BiMnO3 (space group C2/c); HSE; mean atomic volume: 12 Å³/atom
Sr2SeI2 (space group P-3m1); GGA-PBE; mean atomic volume: 43 Å³/atom
LiMn5O6 (space group P31m); r2SCAN+U; mean atomic volume: 13 Å³/atom
1T'''-MoS2; r2SCAN+D4; formation energy from the elements: -0.8 eV per atom; vs measured: MoS2 (P63/mmc): formation enthalpy -65.8 kcal/mol, or -0.951 eV/atom (298 K)
NiCoMn2Se4 (space group I-4); r²SCAN; mean atomic volume: 23 Å³/atom
Ti4Ni9Ga3 (space group Pm-3m); GGA-PBE; G-modulus: 42 GPa; Young modulus: 116 GPa
BaPdGaGe2 (space group I4mm); r²SCAN; formation energy from the elements: -0.6 eV per atom
WBeB4 (space group P6/mmm); r²SCAN; ρ: 8.13 g/cm³; E_compound − E_competing phases: 213 meV per atom; cohesive energy: 6.12 eV per atom; total density of states (TDOS) at E_F: 0.11 per eV per atom
CrVO3 (space group P2/c), double counting: following, kelvin: 600; PBEsol+DMFT at 600 K; proportion of states on the magnetic ions at that gap's poorer edge: 79 %
NaHSe (space group Cc); an optimally tuned hybrid (PBE-based, with a spin-orbit correction); excess of the minimum direct energy gap over E_g as predicted by the optimally tuned hybrid: 0.00 eV
CuSO4·H2O (space group C2/c); r2SCAN+rVV10; formation energy from the elements: -1.2 eV per atom; vs measured: CuSO4(H2O) (P-1): formation enthalpy -1085.8 kJ/mol
Hg3SO4 (space group P1), no spin; r²SCAN; mean atomic volume: 19 Å³/atom
Li3BN2 (space group P42/mnm); derived from the RPA on formation and cohesion (on PBEsol's orbitals); random-phase approximation (RPA) formation energy E_f normalized per N atom: -2.70 eV
KZnP (space group P-6m2); r2SCAN+rVV10; ρ: 3.14 g/cm³; E_compound − E_competing phases: 8 meV per atom; cohesive energy: 2.62 eV per atom
Sr2YOsO6 (space group P21/c), transition: Néel; r2SCAN fit to orders; θ_CW (fit to energies of magnetic configurations): -291 K
BaMn2Bi2 (space group I4/mmm); r²SCAN; calculated smallest direct band-gap energy E_g,dir: 0.71 eV
Ba3BiCrO3 (space group P6_3/m); r²SCAN; highest magnetic moment on any atom: 2.27 μ_B; magnetisation μ_0M: 0.00 T; E(lowest non-FM order) − E(FM): -243 meV per magnetic atom
Mn2AlIrO6 (space group R3); r2SCAN+U; magnetic moment per atom: 0.8 μ_B/atom
BaHgSe2 (space group Pmc21); GGA-PBE; mean atomic volume: 32 Å³/atom; vs measured: volume 30.76 Å³/atom (153 K, diffraction)
SrCN2 (space group I4/mcm); HSE; formation energy from the elements: -0.8 eV per atom; vs measured: SrCN2 (phase not stated): formation enthalpy -72.5 kcal/mol, or -0.786 eV/atom (298 K)
NaOH (space group P2_1/c); r2SCAN+rVV10; calculated smallest direct band-gap energy E_g,dir: 4.63 eV
Si2O3F2 (space group I-42d); the Bethe-Salpeter equation (on r2SCAN's bands); BSE-calculated electron–hole binding energy of the lowest-lying spin-singlet exciton: 2.564 eV; first bright exciton energy above S_1: 707 meV; energy difference ΔE between the first non-dark singlet state and the lowest singlet state: 288 meV; total oscillator strength per unit volume of the lowest-energy bright exciton: 0.19 per nm³; oscillator strength of the first bright exciton along its strongest polarization direction: 0.3 per nm³; exciton singlet–triplet splitting: 264.2 meV
(NH4)2NaInF6 (space group Fm-3m); r²SCAN; magnetic moment per atom: 0.0 μ_B/atom
LuZrNi4B (space group F-43m); r²SCAN; magnetic moment per atom: 0.0 μ_B/atom